BaSrCa6Se8 (space group Imm2) was studied in PET-OMat-S (machine-learned potential), where its energy of formation equals -2.0 eV per atom.
A thin (11-20)-oriented layer of CoPt2Ni2Si4 (ca. 8 Å thick) was studied in r2SCAN, where its density of states within about 0.2 eV of the Fermi level equals 0.595 states/eV per atom.
Within HSE06, the Rb4SSe(11-20) surface (space group R-3m, rhombohedral) (film 5.5 angstroms in thickness) is found to have an ionization potential of 3.6 eV.
Si substituting for In (site 8 of 8) in Mg2In4Ga (space group P1) (1 in 16) was studied in HSE06, where its substitution energy equals 0.9 eV.
Within mBEEF, Hf substituting for Pd in Pd2In3 (space group P-3m1) (1 in 12) (remark: doubtful: it includes the strain energy of another functional's geometry) is found to have a substitution energy of 2.1 eV.
A gold-on-silver substitution (Au_Ag) in Ca4MgAg (space group P4/mmm, tetragonal) (1 out of 4) was studied in PBEsol, where its substitution energy equals -1.0 eV.
Within r2SCAN, the TaIr2Cu(100) surface (space group I4/mmm, tetragonal) (film 5.9 angstroms in thickness) is found to have a density of states within about 0.2 eV of the Fermi level of 0.706 states/eV per atom.
A neutral antimony vacancy (V_Sb) (site 2 of 3) in InGa3AsSb3 (space group Pmm2, orthorhombic) (periodic cell with 32 atoms) was studied in LDA, where its calculated gap between filled and empty levels equals 0.000 eV.
Au3In4Sb2 (space group Immm) was studied in PET-OMat-S (machine-learned potential), where its bulk modulus equals 55 GPa.
the Ge2Sb2SeTe4(010) surface (space group Cm, monoclinic) (film 11.8 angstroms in thickness) was studied in rMS-RPBEl, where its calculated band gap equals 0.8 eV. Experimentally, Ge2Sb2SeTe4 (alloy, R-3m) has a band gap of 0.59 eV (film, FTIR reflectance and ellipsometry).
Within HSE06, a gold-on-zinc substitution (Au_Zn) in ilmenite-type zinc metagermanate (1 out of 8) (remark: doubtful) is found to have a calculated widest gap near the Fermi level of 1.549 eV.
Within PET-MAD-S 1.6 (machine-learned potential), the Ca2LaGa6(10-10) surface (space group P6/mmm, hexagonal) (film 6.4 angstroms in thickness) is found to have a surface energy of 1.2 J/m².
TaCo2Al (space group Fm-3m, cubic) was studied in r2SCAN, where its density of states within about 0.4 eV of the Fermi level equals 0.207 states/eV per atom and its largest spin moment on one atom equals 1.152 μB. Experiment gives TaCo2Al (Fm-3m) an ordered moment of 0.75 μB (for Co).
A germanium-on-gallium substitution (Ge_Ga) in Cu2InGaSe4 (space group I-42m, tetragonal) (1 out of 4) was studied in HSE06 (remark: doubtful: it includes the strain energy of another functional's geometry), where its substitution energy equals 2.0 eV.
Ba substituting for Ca in Sr5Ca2 (space group C2/m) (1 in 8) was studied in r2SCAN+D3(BJ)-ATM, where its density of states within about 0.4 eV of the Fermi level equals 1.199 states/eV per atom.
A calcium-on-strontium substitution (Ca_Sr) in Sr2Au3Al6 (space group P31m, trigonal) (1 out of 6) was studied in r2SCAN-L, where its density of states within about 0.4 eV of the Fermi level equals 0.407 states/eV per atom.